CaTl3 (Pm-3m): theory against experiment

Volume. Calculations give 29.08 Å³/atom with CHGNet 0.3.0 (machine-learned potential), 27.31 Å³/atom with r²SCAN+rVV10, 26.98 Å³/atom with PET-OMAD-S (machine-learned potential), 29.34 Å³/atom with PBE, 29.23 Å³/atom with PET-OMat-S (machine-learned potential), 28.05 Å³/atom with r2SCAN, 27.03 Å³/atom with PBEsol, 29.05 Å³/atom with MACE-MPA-0 (machine-learned potential) and 25.55 Å³/atom with LDA. In the lab it is 27.54 Å³/atom (diffraction).

Superconducting temperature. Calculations give 1.9 K with anisotropic Eliashberg theory in PBEsol and 1.9 K with isotropic Eliashberg theory in PBEsol. In the lab it is 2 K and 2.04 K (L1_2).

Band gap. Calculations give 0.00 eV with HISS, 0.00 eV with rMS-RPBEl, 0.00 eV with LDA, 0.00 eV with PBEsol, 0.00 eV with vdW-DF-C09, 0.00 eV with r2SCAN, 0.00 eV with r²SCAN+SOC, 0.00 eV with mBEEF, 0.00 eV with r²SCAN+rVV10, 0.00 eV with PBE and 0.00 eV with HSE06. In the lab it is 0 eV (a metal, no gap).

Lattice constant a. Calculations give 4.753 Å with PBEsol, 4.823 Å with r2SCAN and 4.896 Å with PBE. In the lab it is 4.804 Å (ordered Cu3Au type).